DFT results

Q: What does HSE06@PBE give for Ba3SrTa2O9 [P-3m1]?
A: The theoretical energy gap is 5.2 eV.

Q: What does PBE give for hafnium tungsten selenide (HfWSe8) [P422] (remark: without LO-TO splitting)?
A: The highest-frequency Γ mode without LO–TO splitting is 213 cm-1.

Q: What does PBEsol give for tantalum lead silicide (Ta2PbSi) [Pmn21] (remark: doubtful: it includes the strain energy of another functional's geometry)?
A: The enthalpy of formation is 0.3 eV per atom.

Q: What does HSE06 give for InGaPAs [R3m] (+1% biaxial strain in (0001), no Poisson relaxation)?
A: The theoretical energy gap is 0.6 eV.

Q: What does r2SCAN give for niobium cobalt germanide (NbCo6Ge6) [P6/mmm] (using the NbRh6Ge6 cell parameters)?
A: The electronic DOS in a window of about ±0.4 eV centered on the Fermi energy is 0.808 states/eV per atom.

Q: What does PBE give for zirconium molybdenum phosphide (ZrMoP2) [Imm2] (uniaxial strain ∥ [001]: +1.5%, transverse dimensions constant)?
A: The electronic DOS in a window of about ±0.2 eV centered on the Fermi energy is 0.295 states/eV per atom.

Q: What does PBE give for HfSi5C6 [P3m1]?
A: The theoretical min. direct gap is 1.288 eV.

Q: What does WC give for scandium lutetium oxide (ScLuO3) [P3m1]?
A: The mh* (harmonic average over directions) is 0.854 m_0.

Task: estimate the PBEsol result for Cr2HF [P-4m2] (remark: not the ground state).
Answer: total magnetic moment per atom 1.4 μB/atom

Q: What does HSE06@PBE give for Ge3Si [P-4m2]?
A: The theoretical min. direct gap is 1.191 eV.

Task: estimate the HSE06 result for ordered In0.5Al1.5O3 [R-3].
Answer: theoretical min. direct gap 5.315 eV

When unstrained WSe2 (P63/mmc) is measured, the static permittivity is 16 (in the basal plane).
Q: What does PBE+D3(BJ) give for 2H-WSe2 [P63/mmc] (biaxial ε∥ = +1.5%, (0001) plane)?
A: The low-frequency dielectric constant is 13.

Task: estimate the PET-MAD-S 1.6 (machine-learned potential) result for strontium titanium oxide (SrTiO3) [P4mm] (using the BaTiO3 cell parameters).
Answer: minimum optical phonon frequency ω_min at the Γ point (imaginary modes negative) -142.5 cm-1

Task: estimate the PBE result for barium titanium tin oxide (Ba2TiSnO6) [Pmm2] (biaxial ε∥ = +2%, (001) plane).
Answer: longest center-to-vertex distance in the Ba coordination polyhedron 2.991 Å and strain along the (001) plane normal -1.601 %

Task: estimate the PBEsol result for magnesium mercury zinc telluride (MgHgZnTe3) [Imm2] (uniaxial strain ∥ [010]: +2%, transverse dimensions constant).
Answer: nearest-neighbor distance averaged over all atoms 2.736 Å, shortest Zn–X distance (X in the first shell) 2.661 Å and longest center-to-vertex distance in the Zn coordination polyhedron 2.686 Å

Task: estimate the PBE result for TaSbO5 [Cmcm].
Answer: average electron effective mass 0.42 m_0

Q: What does PBEsol give for cubic Laves phase YAl2 (using the LuAl2 cell parameters)?
A: The minimum optical phonon frequency ω_min at the Γ point (imaginary modes negative) is 171.1 cm-1.

Task: estimate the HSE06 result for ZrSn3Se8 [P-3m1].
Answer: theoretical min. direct gap 1.379 eV

Q: What does PET-OMat-S (machine-learned potential) give for CoPtNi6 [Fm-3m]?
A: The volume per atom is 12 Å³ per atom.

Task: estimate the r2SCAN result for Ga3Al3N3As2P [P31m] (biaxial ε∥ = -2.4%, (0001) plane).
Answer: volume per atom 16 Å³ per atom

In the lab, Ba2CaWO6 (I4/m) shows a band gap of 3.6 eV (powder, diffuse reflectance).
Q: What does HSE06@PBE give for Ba2CaWO6 [I4/m]?
A: The theoretical min. direct gap is 4.758 eV.

As measured, SiO2 (P3221) has a volume of 12.58 Å³/atom (diffraction).
Q: What does PBEsol give for α-quartz SiO2 [P3221]?
A: The volume per atom is 13 Å³ per atom.

Task: estimate the rigid-ion Morse (force field) result for ordered Sn0.75Ge0.25O2 [Pmmm] ([001]–[010] shear strain: +2.25%).
Answer: strain energy per atom 1.236 meV per atom and stress in shear 1.556 GPa

Task: estimate the PBE result for iron vanadium tantalum oxide (FeV4TaO12) [Cmmm] (remark: not the ground state).
Answer: electronic DOS in a window of about ±0.4 eV centered on the Fermi energy 0.499 states/eV per atom, spin polarisation in the vicinity of the Fermi level 36.00 % and largest on-site spin moment 3.414 μB

Q: What does LDA (VWN) give for niobium silicide (Nb5Si3) [I4/mcm]?
A: The electronic DOS in a window of about ±0.4 eV centered on the Fermi energy is 0.435 states/eV per atom.

Q: What does HSEsol give for sodium strontium indium phosphide (NaSrIn3P4) [P-43m]?
A: The theoretical min. direct gap is 0.805 eV.

Task: estimate the PBEsol result for Rb2SbNbO6 [Fm-3m] (remark: doubtful).
Answer: mh* (harmonic average over directions) 1.302 m_0

Q: What does HSE06@PBE give for aluminum tantalum oxide (AlTaO4) [I41md] (+3% biaxial strain in (001), no Poisson relaxation)?
A: The theoretical min. direct gap is 4.654 eV.

In the lab, Sb (R-3m) shows a shear modulus of 20 GPa (trigonal), a Young's modulus of 77.9 GPa (298 K), a C11 of 101.3 GPa (single crystal, 295 K), a C12 of 34.5 GPa (single crystal, 295 K), a C13 of 29.2 GPa (single crystal, 295 K) and a C33 of 44.5 GPa (single crystal, ultrasonic pulse echo).
Task: estimate the PBE result for rhombohedral Sb [R-3m].
Answer: Hill shear modulus 23.27 GPa, isotropic Young's modulus in the Voigt–Reuss–Hill (VRH) scheme 56.80 GPa, C11 88.23 GPa, C12 23.60 GPa, C13 19.65 GPa and C33 34.67 GPa

Task: estimate the PET-OMat-S (machine-learned potential) result for ordered Sn0.375Si0.625 [Cm] (uniaxial [100] strain of -1.2%).
Answer: strain energy per atom 1.229 meV per atom and longitudinal stress in uniaxial tension (+) or compression (−) -1.281 GPa

When Se (P3121) at ambient pressure is measured, the band gap is 1.8 eV (0 K).
Q: What does PBEsol+D3(BJ) give for Se [C2/m] (under 1.5 GPa)?
A: The theoretical energy gap is 0.0 eV.

Task: estimate the LDA result for AlCu intermetallic [P-6m2] (biaxial ε∥ = +1.6%, (0001) plane).
Answer: electronic DOS in a window of about ±0.2 eV centered on the Fermi energy 0.253 states/eV per atom, strain energy per atom 4.146 meV per atom and mean in-plane stress σ∥ (positive = tensile) 3.088 GPa